Computed values

CaMgCu$_{2}$As$_{2}$ (P$\bar{3}$m1, #164) was studied in DFT (r2SCAN) (remark: doubtful: the gap is so narrow that the bands may be crossed or inverted), where its calculated band gap equals 0.03 eV. Within evGW0@r²SCAN, GeI$_{3}$ (R$\bar{3}$, #148) (-3% isotropic strain within the (10$\bar{1}$0) plane) is found to have a calculated band gap of 3.99 eV. Within sX-LDA, cubic cobalt monogermanide (-3.6% isotropic strain within the (001) plane) is found to have a calculated band gap of 0.00 eV. Experiment gives unstrained CoGe (P213) a band gap of 0 eV (metallic, no gap). Rb$_{2}$AgTlF$_{6}$ (C2/m, #12) (-1% [100] uniaxial strain) was studied in DFT-PBEsol, where its calculated band gap equals 0.43 eV. PbMgF$_{4}$ (Cmcm, #63) (at the lattice parameters of BaMgF$_{4}$) was studied in vdW-DF2, where its calculated band gap equals 4.77 eV. Within HLE16, In$_{3}$Ga$_{3}$NP$_{4}$As (P1, #1) (+1.5% isotropic strain within the (010) plane) is found to have a calculated band gap of 0.69 eV. YTaBi$_{2}$O$_{8}$ (Cmm2, #35) was studied in DFT-PBEsol, where its calculated band gap equals 0.00 eV. Within hybrid DFT (HSE06), Ti$_{3}$InN (Pm$\bar{3}$m, #221) (-1% isotropic strain within the (001) plane) is found to have a calculated band gap of 0.00 eV. C$_{5}$H$_{4}$As$_{2}$O$_{3}$Se$_{2}$ (P$\bar{1}$, #2) (at p = 2 GPa) was studied in evGW0@PBEsol, where its calculated band gap equals 2.82 eV. Within hybrid DFT (HSE06), X2-Sc2SiO5 (C2/c) (+0.75% biaxial strain in the (001) plane) is found to have a calculated band gap of 6.32 eV. Within WC, SrCaTi4O10 (P1) is found to have a calculated band gap of 2.97 eV. Within PBEsol+SOC, Ag$_{2}$CuAu$_{9}$ (C2/m, #12) is found to have a calculated band gap of 0.00 eV.